Simulation summary

* In₃Ga₃WO₁₂ [R3]: DFT-PBEsol lattice constant a 9.308 Å, lattice constant c 8.572 Å, density 7.199 g/cm³, mean distance to the nearest neighbour 1.947 Å
* ordered Zr₀.₅Ti₀.₅O₂ [Cm], (001) plane strained biaxially by +1%: DFT-PBEsol theoretical smallest direct gap 2.928 eV [expt.: unstrained Zr0.5Ti0.5O2 (alloy, Pbcn): band gap 3.65 eV (diffuse reflectance at room temperature)]
* AuGaSSe [P3m1], on the lattice of AuAlSSe: DFT-r2SCAN density of states within about 0.2 eV of the Fermi level 0.183 states/eV per atom, mean Fermi velocity 2.725 10⁵ m/s
* ordered In₀.₂Ga₀.₄Al₀.₄Sb [Cm], (010) plane strained biaxially by +2.4%: DFT-PBE theoretical band gap 0.0 eV
* berlinite AlPO₄, (0001) plane strained biaxially by +2%: DFT-PBE theoretical band gap 5.5 eV [expt.: unstrained AlPO4 (phase not stated): optical gap 8.1 eV]
* SiGe [P-6m2]: DFT (LDA) lowest optical phonon at the zone centre (negative if imaginary) 67.32 cm⁻¹
* CuMn₂O₃ [I4/mmm]: DFT-PBE net magnetic moment 1.5 μB per atom
* ordered Hf₀.₅Zr₀.₅O₂ [P2₁], (010) plane strained biaxially by +2.4%: DFT-PBEsol longest distance from O to its first shell of neighbours 2.294 Å, strain normal to the (010) plane -2.040 %
* ordered AlP₀.₅As₀.₅ [R3m]: revPBE+D3(BJ) transverse speed of sound in a polycrystal 3.814 km/s, elastic Debye temperature 458.7 K
* Hf₃SiO₈ [C2/m]: DFT-PBE theoretical smallest direct gap 2.730 eV
* SrCeO₃ [P3m1], (0001) plane strained biaxially by +1.6%: DFT-PBE lattice constant a 3.923 Å, lattice constant c 5.980 Å, density 5.743 g/cm³, mean distance to the nearest neighbour 2.317 Å, shortest distance from Sr to its first shell of neighbours 2.434 Å, longest distance from Sr to its first shell of neighbours 2.840 Å [expt.: unstrained SrCeO3 (orthorhombic perovskite, Pnma): density 5.81 g/cm³ (298 K, theoretical density from lattice parameters, X-ray diffraction)]
* TiPt₂Se₄Te₂ [C2/m]: DFT-PBEsol volume 24 Å³ per atom
* GaAlAs2 [P-4m2], -1.5% biaxial strain in the (001) plane: DFT-PBEsol strain normal to the (001) plane 1.435 %
* Si₂As₂O [Cmc2₁], (100) plane strained biaxially by -2.25%: DFT-PBEsol hole mass (harmonic mean over directions) 0.536 m_e, energy relative to the unstrained cell 3.668 meV/atom, mean in-plane stress, positive in tension -1.282 GPa
* TiRuPtSi2 [I-4m2]: DFT-PBE density of states within about 0.2 eV of the Fermi level 0.543 states/eV per atom, Drude plasma energy (mean over directions) 4.251 eV, Drude plasma energy (in the basal plane) 3.733 eV, Drude plasma energy (along c) 5.134 eV, resistivity times mean free path, ρλ (mean over directions) 12.62 10⁻¹⁶ Ω m², resistivity times mean free path, ρλ (in the basal plane) 15.60 10⁻¹⁶ Ω m²
* ordered Mo₀.₇₅W₀.₂₅Se₂ [Pmm2], (010) plane strained biaxially by +1.5%: PBE+D3(BJ) hole mass (harmonic mean over directions) 0.816 m_e, energy relative to the unstrained cell 5.664 meV/atom, mean in-plane stress, positive in tension 3.182 GPa